Computed values

PET-OMat-S (machine-learned potential) run on YCoP2 (No. 119) finished: mean atomic volume = 17 A^3/atom
PET-OMat-S (machine-learned potential) run on SrZnO2 (No. 62), external pressure of 8 GPa finished: mean atomic volume = 13 A^3/atom [experiment: SrZnO2 (Pnma) at ambient pressure: volume = 13.90 Å³/atom (diffraction)]
HSE06 hybrid DFT run on LaPtGe3 (I4mm), -1.5% uniaxial strain along [001] finished: mean atomic volume = 20 A^3/atom
vdW-DF2 run on CaZn3Se4 (No. 6) finished: mean atomic volume = 28 A^3/atom
HSE06 hybrid DFT run on Sr2SnSi2 (No. 10) finished: mean atomic volume = 27 A^3/atom
MS0 run on IrZnCuGa (No. 216) finished: mean atomic volume = 13 A^3/atom
r2SCAN+rVV10 run on CoCN2 (No. 194), -1% (0001) biaxial strain finished: mean atomic volume = 9 A^3/atom
r2SCAN+D3(BJ) run on Ta2Mo3C2N3 (No. 187) finished: mean atomic volume = 10 A^3/atom
AM05 run on Ta5Mo3 (No. 65) finished: mean atomic volume = 17 A^3/atom
HSE06 hybrid DFT run on Sc3In2Al2N7 (No. 166), +2% (0001) biaxial strain finished: mean atomic volume = 11 A^3/atom
r2SCAN meta-GGA run on InAl5PAs5 (No. 25), external pressure of 8 GPa finished: mean atomic volume = 21 A^3/atom
HSE12s run on BaAu2ZnIn (No. 22) finished: mean atomic volume = 25 A^3/atom
SevenNet-l3i5+D3(BJ) (machine-learned potential) run on CaIn2O4 (No. 63) finished: mean atomic volume = 13 A^3/atom
SevenNet-0+D3(BJ) (machine-learned potential) run on CdHOBr (P63mc), +1.5% biaxial strain in the (0001) plane finished: mean atomic volume = 17 A^3/atom
r2SCAN meta-GGA run on CsHI2 (No. 140) finished: mean atomic volume = 43 A^3/atom
DFT (PBEsol) run on Cs2AgYCl6 (No. 225) finished: mean atomic volume = 30 A^3/atom
DFT (PBEsol) run on AgZnScSe3 (Cm) finished: mean atomic volume = 25 A^3/atom
DFT (PBEsol) run on HfSi5C4Ge2 (No. 156) finished: mean atomic volume = 14 A^3/atom
GFN1-xTB (tight binding) run on C2Ge7Si3 (No. 156) finished: mean atomic volume = 20 A^3/atom
OFR2 run on Ca2ZnNi2 (No. 71), +0.8% (100) biaxial strain finished: mean atomic volume = 19 A^3/atom
MS-B86bl run on V6PdSi (No. 200) finished: mean atomic volume = 13 A^3/atom
HSE06 hybrid DFT run on NbRu2Cu (No. 123) finished: mean atomic volume = 14 A^3/atom
HSE12s run on SrZn2GaSi (No. 107), [100] axis strained uniaxially by +1.6% finished: mean atomic volume = 20 A^3/atom
DFT-LDA run on NbRu (P4/nmm) finished: mean atomic volume = 15 A^3/atom [experiment: NbRu (P4/mmm): volume = 15.21 Å³/atom (diffraction)]